Computed values

| Formula | Symmetry | Case | Functional | Remark | Calculated minimum direct band gap [eV] | measured |
|---|---|---|---|---|---|---|
| ordered Hf0.25Zr0.5Ti0.25O2 | P-42m, No. 111 | under an applied pressure of 7.5 GPa | DFT-PBE | - | 3.503 | - |
| Ti2SnO6 | C2, No. 5 | under biaxial strain of +1% in the (001) plane | B3LYP+D3(BJ)-ATM | - | 5.587 | - |
| Ga2AlAs2Sb | I-4m2 | +0.5% biaxial strain in the (001) plane | DFT-HSE06 | - | 0.930 | - |
| CdPbSSe | P3m1, No. 156 | [11-20] axis strained uniaxially by +0.5% | HSE06@PBE | - | 1.336 | - |
| Ti2Si3C5 | P3m1 | +2.4% uniaxial strain along [1-100] | HSE03 | - | 1.643 | - |
| ordered ZrSe1.5S0.5 | Cm, No. 8 | under biaxial strain of +1% in the (100) plane | HSE06@PBE | doubtful: the step to a band edge, which was taken from another method's bands, may not hold here | 1.008 | - |
| Zn2SnSiO6 | R3 | -1.2% biaxial strain in the (0001) plane | HSE06@PBE | - | 4.502 | - |
| SnPbO3 | P4mm, No. 99 | - | DFT (LDA) | - | 1.866 | SnPbO3 (Fd-3m): band gap = 2.8 eV (powder, UV-vis diffuse reflectance) |
| In2YN3 | C2/c, No. 15 | under biaxial strain of -4.5% in the (001) plane | LDA (VWN) | - | 1.261 | - |
| GaInO3 II | - | - | GW (G0W0@PBE) | - | 3.152 | GaInO3 (β-Ga2O3 type, C2/m): band gap = 3.3 eV (approximate) |
| YAlO3 | Imma | at 9 GPa | PBE0@PBE | - | 7.074 | - |
| GaN | R-3m, No. 166 | - | DFT-PBEsol | - | 1.150 | GaN (wurtzite, P63mc): band gap = 3.4 eV (optical) |